Simulation summary

With r2SCAN+rVV10, we obtain for LaInSb [P4/nmm] a heat of formation of -0.92 eV atom⁻¹.

Calculations on triclinic Lu15MgTi7SbO40 [P1, no. 1] with r2SCANh yield a heat of formation of -3.52 eV atom⁻¹.

With r2SCAN, we obtain for tetragonal VSiAs [P4/nmm, no. 129] a heat of formation of -0.46 eV atom⁻¹.

With HSE06, we obtain for alpha-La2W2O9 a heat of formation of -2.84 eV atom⁻¹. Experimentally, it has a formation enthalpy of -3707 kJ/mol, or -2.955 eV/atom.

With r2SCAN+rVV10, we obtain for tetragonal LiIn4Al3As6Te2 [P-4m2, no. 115] a heat of formation of -0.52 eV atom⁻¹.

With r2SCAN, we obtain for triclinic FeGe3 [P-1, no. 2] a heat of formation of 0.25 eV atom⁻¹.

With r2SCAN+U, we obtain for monoclinic Y4MnFe7O20 [P2, no. 3] a heat of formation of -2.36 eV atom⁻¹.

Calculations on monoclinic Li3Zr12O8N8 [P2/m, no. 10] with r2SCAN yield a heat of formation of -2.42 eV atom⁻¹.

With r2SCAN, we obtain for triclinic Y14Ag2IrO14I19 [P-1, no. 2] a heat of formation of -2.51 eV atom⁻¹.

With r2SCAN, we obtain for tetragonal HgAl9 [P4/nmm, no. 129] (no spin) a heat of formation of 0.04 eV atom⁻¹.

With r2SCAN, we obtain for orthorhombic IrS2 (iridium disulfide) [Pnma, no. 62] a heat of formation of -0.53 eV atom⁻¹. When it is measured, the formation enthalpy is -33 kcal/mol (298 K).

Calculations on triclinic YBi7O12 [P1, no. 1] with r2SCAN yield a heat of formation of -1.56 eV atom⁻¹.

Calculations on MgSi2O5 [Pbcn] with r2SCAN yield a heat of formation of -2.93 eV atom⁻¹.

Calculations on orthorhombic AuTaO2F2 [Cmmm, no. 65] with r2SCAN yield a heat of formation of -2.36 eV atom⁻¹.

With HSE06, we obtain for orthorhombic Sc7HfV7O28(CO4) [Fmm2, no. 42] a heat of formation of -2.91 eV atom⁻¹.

With r2SCAN+rVV10, we obtain for orthorhombic C3S2 (carbon subsulfide) [Cmce, no. 64] a heat of formation of 0.66 eV atom⁻¹.

With r2SCAN, we obtain for Mn2BeSi3 [I41md] a heat of formation of -0.28 eV atom⁻¹.

Calculations on SnCN2 [Cm] with r2SCAN+rVV10 yield a heat of formation of 0.19 eV atom⁻¹.

With r2SCAN, we obtain for monoclinic Co3Pt [P2/m, no. 10] a heat of formation of -0.04 eV atom⁻¹.

Calculations on triclinic Li3CuMgBeAl4Se2S8 [P1, no. 1] with r2SCAN yield a heat of formation of -1.29 eV atom⁻¹.

Calculations on La7Cu8RhO16 [P-1] with r2SCANh yield a heat of formation of -2.29 eV atom⁻¹.

Calculations on cubic Ba3La2Si3O12 [Ia-3d, no. 230] with r2SCAN yield a heat of formation of -3.29 eV atom⁻¹.

Calculations on monoclinic Tc6CoIr3 [P2_1/m, no. 11] with r2SCAN yield a heat of formation of -0.21 eV atom⁻¹.

Calculations on 2H-gallium antimonide with r2SCAN+rVV10 yield a heat of formation of -0.19 eV atom⁻¹. As measured, GaSb (F-43m) has a formation enthalpy of -41.9 kJ/mol.

With r2SCAN+rVV10, we obtain for RuOsS4 [P21/c] a heat of formation of -0.64 eV atom⁻¹.

Calculations on monoclinic PbInTeI [C2/m, no. 12] with rev-vdW-DF2 yield a heat of formation of -0.41 eV atom⁻¹.

With r2SCAN, we obtain for Ir5Si4 [P2/m] a heat of formation of -0.56 eV atom⁻¹.

With HSE06, we obtain for anatase-type tin dioxide a heat of formation of -1.62 eV atom⁻¹. As measured, SnO2 (tetragonal, P42/mnm) has a formation enthalpy of -577.63 kJ/mol (298 K).

With r2SCAN, we obtain for monoclinic La2Si2O7 (lanthanum disilicate) [C2/m, no. 12] a heat of formation of -3.43 eV atom⁻¹.

Calculations on cubic Tm8Ru3Pt21 [Fm-3m, no. 225] with r2SCAN yield a heat of formation of -1.03 eV atom⁻¹.

With r2SCAN+rVV10, we obtain for tetragonal Ra4BaO5 [I4/m, no. 87] a heat of formation of -2.65 eV atom⁻¹.

With r2SCAN+rVV10, we obtain for Na2Y2Hg3 [P4mm] a heat of formation of -0.41 eV atom⁻¹.